Computed values

According to DFT-PBEsol, LiH (Fm-3m) has a Hill shear modulus of 45.66 GPa, a VRH Young's modulus of 97.53 GPa, a C11 of 92.23 GPa, a C12 of 10.31 GPa and a C44 of 49.10 GPa. Experiment gives it a shear modulus of 36 GPa (isotropic average of measured elastic constants), a Young's modulus of 79.3 GPa (polycrystal, 298 K, 7Li isotope, Voigt average of single-crystal constants, ultrasound), a C11 of 66.33 GPa (single crystal, 298 K, natural Li isotopes, adiabatic), a C12 of 14.85 GPa (single crystal, 298 K, natural Li isotopes, adiabatic) and a C44 of 45.01 GPa (single crystal, 298 K, natural Li isotopes, adiabatic).
According to DFT-r2SCAN, hexagonal rhenium diboride (uniaxial strain ε = +0.5% along [0001]) has a resistivity ρ at 300 K of 6.2 μΩ·cm.
At the PBE+D3(BJ) level, rhombohedral Sb (R-3m) (+0.5% uniaxial strain along [1-100]) shows a strain energy Es of 0.123 meV atom⁻¹ and a σ_uniaxial (tensile > 0) of 0.273 GPa.
At the PET-OMAD-S (machine-learned potential) level, trigonal ordered Mg₀.₅Cd₀.₅Se (P3m1) shows a Hill shear modulus of 12.60 GPa, a VRH Young's modulus of 34.73 GPa, a C11 of 65.28 GPa, a C12 of 42.16 GPa, a C13 of 34.51 GPa and a C33 of 73.25 GPa.
According to RPBE+D3, B3 beryllium telluride (uniaxial strain ∥ [111]: +2%, transverse dimensions constant) has a harmonic average of the effective mass of holes over crystal directions of 0.277 mₑ.
According to PBEsol on HSE06 bands + spin-orbit coupling, trigonal GaInN₃Sc (P3m1) (+2.25% (0001) biaxial strain) has a μn (directional avg., T = 300 K) of 812.8 cm²/(V s), an average electron mobility μe parallel to the strain plane at room temperature of 786.9 cm²/(V s), an out-of-plane electron mobility at room temperature under in-plane strain of 864.4 cm²/(V s), a one-third of the trace of the hole mobility tensor at room temperature of 53.62 cm²/(V s), a μp (∥ strained plane, avg., 300 K) of 40.77 cm²/(V s) and a hole mobility μh normal to the plane of strain at room temperature of 79.31 cm²/(V s).
At the DFT-PBEsol level, rhombohedral Bi (R-3m) (at 2 GPa) (remark: doubtful) shows a D(E) averaged from about 0.2 eV below to about 0.2 eV above EF of 0.065 states/eV per atom.
According to HSEsol, ScInAlN3 (P3m1) has a computed energy band gap of 2.87 eV.